With r2SCAN+rVV10, we obtain for Ag₂TiTeO₆ (R3) a volume of 13 Å³ per atom. Calculations on LiZnBO₃ (Cc) with hybrid DFT (HSE06) yield a volume of 10 Å³ per atom. Calculations on Li₁₁TiAs₅ (Cm) with DFT (r2SCAN) yield a volume of 17 Å³ per atom. Calculations on BaCaTi₂O₆ (P4/mmm) with r2SCANh yield a volume of 12 Å³ per atom. Measurements on Ba5Ta4O15 (P-3m1) find a volume of 14.23 Å³/atom (diffraction). With hybrid DFT (HSE06), we obtain for Ba5Ta4O15 (P-3m1) a volume of 14 Å³ per atom. With DFT (r2SCAN), we obtain for LaNi₅H₇ (Cmc2₁) a volume of 8 Å³ per atom. With DFT (r2SCAN), we obtain for Ba2MnCd2As2O2 (I4/mmm) a volume of 21 Å³ per atom. Experiment gives Ba3Ti3O6(BO3)2 (P-62m) a volume of 13.03 Å³/atom (diffraction). Calculations on Ba₃Ti₃O₆(BO₃)₂ (P-62m) with DFT (r2SCAN) yield a volume of 13 Å³ per atom.